DFT results

1. VRuBe2 (Fm-3m): r2SCAN meta-GGA mean atomic volume 11 Å3/atom
2. monoclinic MgCrF4 (No. 9): r2SCAN+U mean atomic volume 12 Å3/atom
3. cubic Cs2LaNpO6 (No. 225): r2SCAN meta-GGA mean atomic volume 18 Å3/atom
4. NbRhSn (F-43m): r2SCAN meta-GGA mean atomic volume 20 Å3/atom; vs expt.: volume = 19.21 Å³/atom (diffraction)
5. WReCl7 (C2/m): r2SCAN+U+rVV10 mean atomic volume 24 Å3/atom
6. trigonal Pd3Tl3S2 (No. 164): r2SCAN meta-GGA mean atomic volume 28 Å3/atom
7. monoclinic BaBO2Cl (No. 4): r2SCAN meta-GGA mean atomic volume 19 Å3/atom
8. rhombohedral Pa2Re (No. 166): optB86b-vdW mean atomic volume 21 Å3/atom
9. Mn2NCl (Pna21): DFT (PBE) mean atomic volume 17 Å3/atom
10. high-pressure Ama2 LiBH4: r2SCAN+D4 mean atomic volume 8 Å3/atom
11. monoclinic VOF (No. 14): DFT (PBE) mean atomic volume 11 Å3/atom
12. cubic MnTi2O4: DFT (PBE) mean atomic volume 11 Å3/atom